Q: What does PBEsol on HSE06 bands + SOC give for GaAl₂P₂Sb [I4̄m2]?
A: The hole mobility at 300 K (in the basal plane) is 720.8 cm²/(V s), the hole mobility at 300 K (along c) is 335.5 cm²/(V s), the hole mobility at 300 K (along the stress) is 335.5 cm²/(V s) and the hole mobility at 300 K (across the stress, on average) is 720.8 cm²/(V s).

Q: What does LDA give for AlInSi₂O₇ [C2] (remark: doubtful)?
A: The hole mass (harmonic mean over directions) is 1.535 m_e.

Task: estimate the r2SCAN result for Sn2AsS [R-3m].
Answer: volume 23.9 Å³ per atom

Task: estimate the PBEsol result for LaLuP2 [P4/mmm] (remark: without LO-TO splitting).
Answer: top optical phonon 299 cm⁻¹

Q: What does PBEsol give for A15 Nb₃Ge (-1.5% uniaxial strain along [001])?
A: The calculated band gap is 0.00 eV.
As measured, unstrained Nb3Ge (Pm-3n) has a band gap of 0 eV (a metal, no gap).

Q: What does r2SCAN give for ScHfGa6 [P4/mmm]?
A: The lattice constant a is 4.068 Å, the lattice constant c is 8.122 Å, the density is 7.929 g/cm³ and the mean distance to the nearest neighbour is 2.868 Å.

Task: estimate the r2SCAN result for Al₅PAs₂Sb₂ [Imm2].
Answer: volume 24.8 Å³ per atom

Q: What does r2SCAN give for FrLiHgTeSe [C222₁]?
A: The volume is 32.6 Å³ per atom.

Q: What does PET-OMat-S (machine-learned potential) give for Y₂Hf₂GeSi [P4mm]?
A: The lowest optical phonon at the zone centre (negative if imaginary) is 98.38 cm⁻¹.

Task: estimate the r2SCAN result for Mo₄SiC₂P [P6̄m2].
Answer: energy of formation -0.17 eV per atom

Q: What does r2SCAN give for BaSrPdAl [R3m]?
A: The lattice constant a is 4.436 Å, the lattice constant c is 26.00 Å, the density is 4.028 g/cm³ and the mean distance to the nearest neighbour is 2.978 Å.

Q: What does MS-B86bl give for Sc₂BiAsO₆ [R3m]?
A: The volume is 15.3 Å³ per atom.

Q: What does PBEsol give for Rb₂CsKAg₄S₄ [C2/m] (+1% biaxial strain in the (100) plane)?
A: The energy relative to the unstrained cell is 1.873 meV/atom and the mean in-plane stress, positive in tension is 1.117 GPa.

Q: What does SOGGA11 give for CaRuSi₂ [P4/mmm]?
A: The volume is 17.2 Å³ per atom.

Q: What does evGW0@r2SCAN give for Sn3GeO8 [P-4m2] (+2% biaxial strain in the (110) plane)?
A: The calculated smallest direct gap is 3.489 eV.

Q: What does PET-MAD-S 1.6 (machine-learned potential) give for SrCaGa [P4/nmm]?
A: The volume is 33.9 Å³ per atom.